First-principles data

Compound & Symmetry & System & Method & Remark & Result & experimental value \\
\hline
AgSbCl2I2 & P3m1 & - & PBE+D3(BJ) & - & atomic volume 28.8 Å3/atom & - \\
MgSiSb$_{2}$ & R-3m & - & WC & - & calculated bandgap energy 0.00 eV & - \\
InBN$_{2}$ & Pmn2$_{1}$ & - & PBEsol & - & lattice parameter a 2.966 angstrom; lattice parameter b 5.655 angstrom; unit-cell parameter c 4.679 angstrom; crystallographic density D$_{x}$ 6.502 g/cm³; mean nearest-neighbour (NN) spacing 1.701 angstrom & - \\
InGaN2 & P3m1 & +0.75% uniaxial strain along [1-100] & PET-MAD-S 1.6 (machine-learned potential) & without LO-TO splitting & highest phonon wavenumber at q = 0 (without LO–TO splitting) 659 cm⁻¹ & - \\
ordered BaZr$_{0.5}$Ti$_{0.5}$O$_{3}$ & P4/mmm & uniaxial strain ε = +1% along [110] & PBE & - & calculated bandgap energy 1.73 eV & unstrained BaZr0.5Ti0.5O3 (alloy, Pm-3m): band gap 3.3 eV (diffuse reflectance) \\
SrTiGa4 & P6/mmm & - & PET-OMat-S (machine-learned potential) & without LO-TO splitting & highest phonon wavenumber at q = 0 (without LO–TO splitting) 252 cm⁻¹ & - \\
rock-salt GeTe & Fm-3m & - & PW91 & - & atomic volume 27.0 Å3/atom & volume 27.16 Å³/atom (diffraction) \\
Fe$_{2}$GaN$_{3}$ & Imm2 & under biaxial strain of +2.4% in the (100) plane, other dimensions fixed & PBE & - & mean nearest-neighbour (NN) spacing 1.881 angstrom; smallest first-neighbour distance of nitrogen 1.856 angstrom; first-shell N bond distance (max.) 2.049 angstrom & - \\
Y2InGaO6 & R3 & - & MACE-MPA-0 (machine-learned potential) & - & c$_{44}$ 55.72 GPa & - \\
LaBa2Cu3O7 & Pmmm & - & PBEsol & doubtful & near-Fermi-level density of states (DOS, window half-width ≈ 0.4 eV) 0.357 states/eV per atom & - \\
ordered Ba$_{0.5}$Sr$_{0.5}$Zr$_{0.5}$Ti$_{0.5}$O$_{3}$ & P4/n & - & PBEsol & - & formation energy -3.31 eV atom⁻¹ & - \\
Sn$_{3}$Si$_{4}$Ge$_{7}$ & R3m & under biaxial strain of +1.5% in the (0001) plane, other dimensions fixed & PBE & - & mean nearest-neighbour (NN) spacing 2.494 angstrom; smallest first-neighbour distance of germanium 2.424 angstrom; first-shell Ge bond distance (max.) 2.699 angstrom & - \\
TaWS$_{4}$ & P-6m2 & - & PBE & doubtful: it includes the strain energy of another functional's geometry & formation energy -1.00 eV atom⁻¹ & - \\
stannite-type Ag$_{2}$FeSnS$_{4}$ & - & - & PBE & - & calculated bandgap energy 0.00 eV & - \\
sphalerite zinc telluride & - & under biaxial strain of +3.6% in the (001) plane, other dimensions fixed & HSE06 & - & calculated minimum vertical band gap 1.293 eV & unstrained ZnTe (cubic, F-43m): band gap 2.25 eV (300 K) \\
Mg$_{2}$TiGeO$_{6}$ & R3 & - & rigid-ion Morse (force field) & without LO-TO splitting & highest phonon wavenumber at q = 0 (without LO–TO splitting) 831 cm⁻¹ & - \\